## BiCoO3 (R3c), -1% biaxial strain in the (0001) plane
DFT-LDA results
calculated band gap: 0.0 eV
experiment: unstrained BiCoO3 (tetragonal perovskite, P4mm): band gap = 1.7 eV (powder, soft X-ray emission and absorption)

## Ga3InAs4 (P-43m)
DFT (PBEsol) results
formation energy: -0.3 eV/atom

## pilsenite (Bi<sub>4</sub>Te<sub>3</sub>), (0001) in-plane biaxial strain of +1.5%
DFT-LDA results
energy relative to the unstrained cell: 3.098 meV/atom
mean in-plane stress, positive in tension: 0.981 GPa

## Y4SbO4Cl (C2/m)
DFT (PBE) results
formation energy: -2.9 eV/atom

## delafossite CuRhO2 (R-3m), +2.25% shear strain between [0001] and [1-100]
SevenNet-0 (machine-learned potential) results
energy relative to the unstrained cell: 0.371 meV/atom
shear stress: 0.433 GPa

## InGa<sub>2</sub>Al<sub>2</sub>N<sub>5</sub> (R3m), (11-20) in-plane biaxial strain of -2.4%
DFT (r2SCAN) results
hole mass (harmonic mean over directions): 0.718 m_e
energy relative to the unstrained cell: 17.60 meV/atom
mean in-plane stress, positive in tension: -9.921 GPa

## cubic hafnia (Fm-3m)
DFT (PBEsol) results
bulk modulus: 265 GPa
experiment: HfO2 (PbCl2 type, Pnma): bulk modulus = 340 GPa

## SmTe (samarium monotelluride) (P6<sub>3</sub>/mmc), wurtzite starting geometry
PET-OMat-S (machine-learned potential) results
energy relative to the rocksalt structure: 234.6 meV/atom

## PbSn (F222), (100) in-plane biaxial strain of -0.5%
DFT-LDA results
density of states within about 0.2 eV of the Fermi level: 0.526 states/eV per atom

## V<sub>3</sub>RhSi<sub>2</sub>Ge (Pnma)
DFT (PBE) results
formation energy: -0.4 eV/atom

## antiperovskite Li3OBr (Pm-3m)
PBE+D3 results
formation energy: -1.9 eV/atom

## hexagonal boron nitride
GW (G0W0@PBE) results
calculated band gap: 5.1 eV
experiment: band gap = 6.4 eV (hexagonal, approximate)

## TaW3Si3Ge (Pmm2)
PET-MAD-S 1.6 (machine-learned potential) results
formation energy: 0.1 eV/atom

## S (sulphur) (P3<sub>1</sub>21)
hybrid DFT (HSE06) results
calculated band gap: 2.7 eV
experiment: S (Fddd): band gap = 2.6 eV (300 K)

## In<sub>2</sub>Cu (Fm-3m), +0.8% [001] uniaxial strain
DFT-LDA results
volume: 20 Å³/atom

## NbSiC2 (P-3m1)
PET-OMAD-S (machine-learned potential) results
formation energy: 0.2 eV/atom

## CsRbMnCl4 (I4mm), no spin
DFT (r2SCAN) results
remark: doubtful: it includes the strain energy of another functional's geometry
energy relative to the ferromagnetic start: 3761 meV per Mn atom

## TiSi<sub>2</sub>O<sub>6</sub> (C2), (001) in-plane biaxial strain of -3%
WC results
calculated band gap: 4.3 eV

## ScGaZnO4 (R3m), on the lattice of InGaZnO4
hybrid DFT (HSE06) results
calculated smallest direct gap: 4.002 eV

## 1T-HfS2 (P-3m1), +3% biaxial strain in the (0001) plane
DFT-LDA results
calculated band gap: 0.8 eV
experiment: HfS2 (P-3m1): band gap = 1.96 eV (n-type)

## YInAlN3 (P3m1), -3% biaxial strain in the (0001) plane
MACE-MPA-0 (machine-learned potential) results
energy relative to the unstrained cell: 25.83 meV/atom
mean in-plane stress, positive in tension: -12.01 GPa

## Bi<sub>2</sub>Sb<sub>2</sub>S<sub>3</sub>Se<sub>3</sub> (R3m), +1.5% [1-100] uniaxial strain
PBE+D3(BJ) results
energy relative to the unstrained cell: 1.167 meV/atom
uniaxial stress, positive in tension: 0.979 GPa

## LaFe3Sn2 (P6/mmm)
PET-OMat-S (machine-learned potential) results
elastic constant C44: 44.43 GPa
Poisson's ratio (Hill average): 0.239
longitudinal speed of sound in a polycrystal: 4.230 km/s
transverse speed of sound in a polycrystal: 2.476 km/s
elastic Debye temperature: 305.2 K

## chalcopyrite MgSnAs<sub>2</sub> (I-42d)
PET-OMAD-S (machine-learned potential) results
elastic constant C44: 28.56 GPa
Poisson's ratio (Hill average): 0.317
longitudinal speed of sound in a polycrystal: 4.154 km/s
transverse speed of sound in a polycrystal: 2.152 km/s
elastic Debye temperature: 237.4 K